{"compound": "2H-MoTe2", "system": "2D sheet, thickness 1 layer", "method": "DFT (PBEsol)", "directional harmonic mean hole mass ⟨1/mh*⟩⁻¹ [m₀]": 0.684}
{"compound": "tantalum tin selenide TaSnSe4", "space_group": "#164", "method": "PBE+D3(BJ)", "unit cell dimension a [Å]": 3.645, "c-axis lattice parameter [Å]": 12.14}
{"compound": "titanium boride TiB", "space_group": "#62", "method": "DFT (PBEsol)", "N(E) within ~0.4 eV of EF [states/eV per atom]": 0.547}
{"compound": "FeVSi2", "space_group": "P21", "system": "(001) surface, 9.1 Å film", "method": "DFT (LDA)", "remark": "doubtful: it includes the strain energy of another functional's geometry", "specific surface energy [J m-2]": 3.13}
{"compound": "Sc2InGaO6", "space_group": "R3", "method": "hybrid DFT (HSE06)", "remark": "doubtful: it includes the strain energy of another functional's geometry", "mixing enthalpy with respect to R-3 ScInO3 and R-3 ScGaO3 [meV atom⁻¹]": 8.514}
{"compound": "ordered Al0.75In0.25P0.5As0.5", "space_group": "#6", "method": "PET-OMat-S (machine-learned potential)", "E_form [eV/atom]": -0.46}
{"compound": "delafossite PtCoO2", "system": "(11-20) facet, film 5.6 angstroms in thickness", "method": "DFT (r2SCAN)", "workfunction [eV]": 4.96}
{"compound": "Hf3ZrN4", "space_group": "Pm-3m", "method": "DFT (PBEsol)", "cell volume per atom [Å³ per atom]": 11.5}
{"compound": "wurtzite HgS", "space_group": "P63mc", "system": "(10-10) surface, 3.6 Å film", "method": "DFT (PBEsol)", "ionisation energy [eV]": 5.37, "experiment": "HgS (phase not stated): ionisation energy = 5.9 eV (photoelectric threshold)"}
{"compound": "Sn3GeO8", "space_group": "Pmm2", "system": "neutral O vacancy (site 8 of 8), 24-atom cell", "method": "DFT (PBE)", "calculated largest gap near EF [eV]": 1.288, "calculated HOMO-LUMO gap [eV]": 1.288}
{"compound": "stishovite (SiO2)", "space_group": "#136", "system": "(100) facet, film 6.3 angstroms in thickness", "method": "DFT (PBEsol)", "specific surface energy [J m-2]": 1.29, "experiment": "SiO2 (phase not stated): mean surface energy = 0.3 J/m²"}
{"compound": "ordered Cd0.4Zn0.6S0.8Se0.2", "space_group": "#160", "system": "(11-20) facet, film 7.9 angstroms in thickness", "method": "DFT (PBEsol)", "specific surface energy [J m-2]": 0.40}
{"compound": "Sc3InGa2Al2O12", "space_group": "R3", "method": "MACE-MPA-0+D3(BJ) (machine-learned potential)", "elastic-constant Debye temperature TD [K]": 634.9}
{"compound": "ordered Ga0.75Al0.25P0.5As0.5", "space_group": "#160", "system": "(11-20) facet, film 7.9 angstroms in thickness", "method": "DFT (PBEsol)", "calculated E_gap [eV]": 1.04}
{"compound": "ordered Ge2Sn0.5Si0.5N4", "space_group": "#6", "method": "DFT (PBEsol)", "average high-frequency dielectric constant": 5.255}
{"compound": "Bi2 Ge1 O7 Sn1", "space_group": "#74", "method": "SevenNet-l3i5+D3(BJ) (machine-learned potential)", "elastic-constant Debye temperature TD [K]": 407.5}
{"compound": "ordered In0.4Ga0.6P0.4As0.6", "space_group": "#44", "system": "(010) facet, film 8.1 angstroms in thickness", "method": "LAK", "conduction band minimum below the vacuum level [eV]": 3.93}
{"compound": "orthorhombic NiGe", "system": "(010) facet, film 6.9 angstroms in thickness", "method": "DFT (PBE)", "remark": "doubtful: it includes the strain energy of another functional's geometry", "specific surface energy [J m-2]": 1.44}
{"compound": "ordered Ba0.75Sr0.25SiN2", "space_group": "#8", "method": "DFT (PBEsol)", "average distance from Ba to its 6 nearest neighbors [Å]": 2.850, "average distance from Sr to its 6 nearest neighbors [Å]": 2.806}
{"compound": "platinum palladium nickel silicide PtPd2NiSi4", "space_group": "#6", "system": "neutral Pd-on-Pt antisite defect (site 2 of 2), vs. pure elements, 32 atoms/cell", "method": "DFT (r2SCAN)", "remark": "doubtful: it includes the strain energy of another functional's geometry", "E_f [eV]": 0.38}
{"compound": "Re1 S1 Te1", "space_group": "#186", "system": "2D sheet, thickness 1 layer", "method": "DFT (PBE)", "N(E) within ~0.2 eV of EF [states/eV per atom]": 0.784}
{"compound": "ordered Sr2Mg0.5Zn0.5N2", "space_group": "#65", "system": "(100) facet, film 8.1 angstroms in thickness", "method": "DFT (PBEsol)", "conduction band minimum below the vacuum level [eV]": 2.97}
{"compound": "LiGaTe2", "space_group": "R3m", "system": "(11-20) surface, 4.3 Å film", "method": "PET-OMat-S (machine-learned potential)", "specific surface energy [J m-2]": 0.14}
{"compound": "Cd4S3Se", "space_group": "P3m1", "system": "(11-20) surface, 8.5 Å film", "method": "DFT (PBE)", "specific surface energy [J m-2]": 0.28}
{"compound": "TiAl3-type TaGa3", "method": "DFT (PBE)", "N(E) within ~0.4 eV of EF [states/eV per atom]": 0.258}
{"compound": "Mo4S5Se3", "space_group": "P3m1", "system": "As substituting for S (site 3 of 5), 20% As", "method": "PBE+D3(BJ)", "calculated HOMO-LUMO gap [eV]": 0.000}
{"compound": "Al2 Ge1 O7 Si1", "space_group": "#8", "method": "MACE-MPA-0 (machine-learned potential)", "cell volume per atom [Å³ per atom]": 10.8}
{"compound": "phenacite-type Ge3N4", "system": "neutral N vacancy (site 1 of 2), simulation box of 42 atoms", "method": "HSEsol", "calculated largest gap near EF [eV]": 2.060, "calculated HOMO-LUMO gap [eV]": 0.000, "total magnetization of the cell [μB]": 1, "maximum local spin moment [μB]": 0.053}
{"compound": "β-GaSe", "space_group": "#194", "system": "2D sheet, thickness 1 layer", "method": "DFT (LDA)", "conduction band minimum below the vacuum level [eV]": 4.20, "experiment": "GaSe (phase not stated): electron affinity = 3.35 eV"}
{"compound": "magnesium oxide MgO", "space_group": "#216", "system": "(110) facet, film 16.3 angstroms in thickness", "method": "DFT (r2SCAN)", "average nearest-neighbor distance ⟨dNN⟩ [Å]": 1.946, "extent of the slab's atomic coordinates along the surface normal [Å]": 14.41, "minimum interatomic distance [Å]": 1.868}
{"compound": "B1 N1", "space_group": "#216", "system": "(110) facet, film 9.0 angstroms in thickness", "method": "DFT (LDA)", "calculated direct band gap [eV]": 2.588, "experiment": "B1 N1 (hexagonal (h-B1 N1), P63/mmc): smallest direct gap = 6.45 eV (film, doped, 300 K, photocurrent excitation spectroscopy)"}
{"compound": "Hf4SnGeSi2O16", "space_group": "P-4m2", "method": "DFT (PBE)", "remark": "doubtful: it includes the strain energy of another functional's geometry", "mixing enthalpy with respect to I-4m2 Hf2SnSiO8 and I-4m2 Hf2GeSiO8 [meV atom⁻¹]": 2.610}